Simulation summary

CuFe2GeC2O4F12 (C2/c) | r2SCAN+U+rVV10 | net moment: 0.41 μB per atom
BaGa5Si3 (C2/m) | r2SCAN | volume: 21.8 Å³ per atom
Sr2ScO3Cl (C2/m) | r2SCAN+rVV10 | net moment: 0.00 μB per atom
Bi2Tc2O7 (Ima2) | r2SCAN | net moment: 0.00 μB per atom
SmAgUO5 (P2_1/c) | r2SCAN+rVV10 | density: 8.30 g/cm³ | energy above competing phases: 21 meV/atom
BeMn2TeF4 (P-4) | r2SCAN+U | largest altermagnetic splitting: 0.95 eV | mean altermagnetic splitting: 0.390 eV | lead of the best altermagnetic order over the best other: -0.1 meV per magnetic atom
LiMnTe2 (P3m1) | r2SCAN | volume: 30.5 Å³ per atom
Fe3V2O8 (Cmc21) | HSE06 | computed band gap: 2.01 eV
FeGaB (Cmmm) | r2SCAN | largest atomic moment: 1.75 μB | magnetisation: 0.00 T | size of the spin polarisation at Fermi level: 0.00 % | lead of parallel spins over the best other order: -25 meV per magnetic atom
YV6W (P4/nmm) | r2SCAN (remark: the magnetic order is undecided) | net moment: 0.04 μB per atom
Sr2Fe3O6Te (I4/mmm) | HSE06 | computed least direct gap: 2.53 eV | computed band gap with spin-orbit coupling: 2.11 eV
SiSe3 (P-1) | PET-MAD, harmonic, on a structure that the potential relaxed and DFT didn't | lowest optical phonon at Γ (negative if imaginary) by a learned potential: 7 cm⁻¹ | highest phonon at Γ without the LO shift by a learned potential: 489 cm⁻¹ | lowest phonon among the waves that double the cell (negative if imaginary) by a learned potential: -11 cm⁻¹ | most imaginary phonon (negative, or 0 if there is none) by a learned potential: -11 cm⁻¹ | top of the phonon spectrum by a learned potential: 490 cm⁻¹
BPO4 (C222_1) | r2SCAN | energy of formation: -2.46 eV per atom
Ac2Mn3O9 (I23) | r2SCAN | net moment: 0.00 μB per atom
CaCdVO3Te (P2_1) | r2SCAN | density: 4.39 g/cm³ | energy above competing phases: 112 meV/atom | cohesive energy: 4.87 eV/atom
Cu(OH)Br (P21/c) | r2SCAN+rVV10 | net moment: 0.00 μB per atom
CoBi3 (P21/c) | r2SCAN+DMFT at 600 K with a fixed double counting, paramagnetic | paramagnet's gap by DMFT: 0.0 eV | mass enhancement by DMFT: 1.22 | electronic heat capacity coefficient γ by DMFT, per formula unit: 6.3 mJ/(mol K²) | largest instantaneous local moment along one axis by DMFT: 1.38 μB | paramagnet's largest lasting local moment along one axis by DMFT: 0.15 μB [measured: CoBi3 (Pnma): band gap 0 eV (a metal, no gap)]
SrSn2(10-11) surface (P-3m1) | r2SCAN | work function: 3.66 eV
AlV2O4 (I-4m2) | HSE06 | energy of formation: -2.87 eV per atom
Cu2PtRuO5 (Pm) | r2SCAN | net moment: 0.02 μB per atom
ScZn11 (Pm-3m), temperature: melting, phases: both | ab initio molecular dynamics (r2SCAN, at a learned potential's melting point) | volume of the crystal at the calculated melting point, by ab initio dynamics: 15.93 Å³ per atom
NiMo3Te4 (P1) | r2SCAN+rVV10 | volume: 22.8 Å³ per atom
antifluorite Be2Si | r2SCAN | density: 2.08 g/cm³ | cohesive energy: 3.84 eV/atom | states at Fermi level: 0.121 per eV per atom
TcAs4 (Cc) | r2SCAN | volume: 19.4 Å³ per atom
Nb3V2O8 (P-1) | r2SCAN | computed band gap: 0.00 eV
MgRu2O5 (Imm2) | r2SCAN | volume: 10.6 Å³ per atom
TcNi2B2 (Pnnm) | r2SCAN | volume: 9.2 Å³ per atom
langbeinite-type Tl2Mn2(SO4)3 | r2SCAN+U+rVV10 | bulk modulus: 54 GPa
Tl2InTaS5 (Cc) | r2SCAN | energy of formation: -0.79 eV per atom
ScVN2 (Fd-3m) | PBEsol | density: 5.38 g/cm³ | energy above competing phases: 94 meV/atom | states at Fermi level: 0.53 per eV per atom
KCo3Ru4O12 (Im-3) | r2SCAN+U | net moment: 0.00 μB per atom
Cs4PH2I3 (Fmm2), (001) surface | r2SCAN | surface energy: 0.13 J/m²